{"formula": "La3Zn2Ag", "sg": "P-3m1", "xc": "LDA", "theoretical band gap E_g [eV]": 0.00}
{"formula": "calcite calcium carbonate", "case": "biaxially strained by +1.6% in the (0001) plane", "xc": "HSE06@PBE", "theoretical band gap E_g [eV]": 7.26}
{"formula": "inverse perovskite Sr3NSb", "xc": "GW (G₀W₀@PBE)", "theoretical band gap E_g [eV]": 0.51, "expt.": "optical gap = 1.15 eV (at an unstated temperature, by diffuse reflectance, on a powder)"}
{"formula": "HfNb2N3", "sg": "I4/mmm", "case": "in the HfZr2N3 lattice", "xc": "PW91", "theoretical band gap E_g [eV]": 0.00}
{"formula": "AgCuIn2", "sg": "P3m1", "xc": "r²SCAN", "theoretical band gap E_g [eV]": 0.00}
{"formula": "Ba2GeO4", "sg": "I4/mmm", "case": "on the lattice of Ba2SnO4", "xc": "HSE06@PBE", "theoretical band gap E_g [eV]": 3.50}
{"formula": "half-Heusler LiGaSi", "xc": "r²SCAN", "theoretical band gap E_g [eV]": 0.37}
{"formula": "NaSnAs", "sg": "P63mc", "xc": "PBEsol", "theoretical band gap E_g [eV]": 0.21, "expt.": "band gap = 0.65 eV (powder, diffuse reflectance)"}
{"formula": "alpha-molybdenum diboride", "sg": "P6/mmm", "case": "15 GPa", "xc": "r²SCAN", "theoretical band gap E_g [eV]": 0.00, "expt.": "MoB2 (hexagonal, P6/mmm) at ambient pressure: band gap = 0 eV (metallic, no gap)"}
{"formula": "rutile germanium oxide", "case": "biaxially strained by +0.5% in the (001) plane", "xc": "PBEsol", "theoretical band gap E_g [eV]": 1.56, "expt.": "unstrained GeO2 (rutile, P42/mnm): band gap = 4.68 eV"}
{"formula": "NbCo2Cu", "sg": "P4/mmm", "xc": "PBE", "theoretical band gap E_g [eV]": 0.00}
{"formula": "NaSn", "sg": "P4/mmm", "xc": "r²SCAN", "theoretical band gap E_g [eV]": 0.00}
{"formula": "B3 aluminum arsenide", "case": "+1% [111] uniaxial strain, lateral dimensions fixed", "xc": "GLLB-SC", "theoretical band gap E_g [eV]": 2.49, "expt.": "unstrained AlAs (zinc blende, F-43m): band gap = 2.15 eV (300 K, indirect)"}
{"formula": "w-BN", "sg": "P63mc", "case": "-3.6% biaxial strain in the (10-10) plane", "xc": "GW (G₀W₀@PBE)", "theoretical band gap E_g [eV]": 6.55, "expt.": "unstrained BN (phase not stated): band gap = 6.4 eV (300 K, indirect)"}
{"formula": "NbMoRhAl", "sg": "P4mm", "xc": "PBEsol", "theoretical band gap E_g [eV]": 0.00}
{"formula": "ordered Cd0.5Hg0.5S", "sg": "P-4m2", "xc": "PBE0", "theoretical band gap E_g [eV]": 1.67}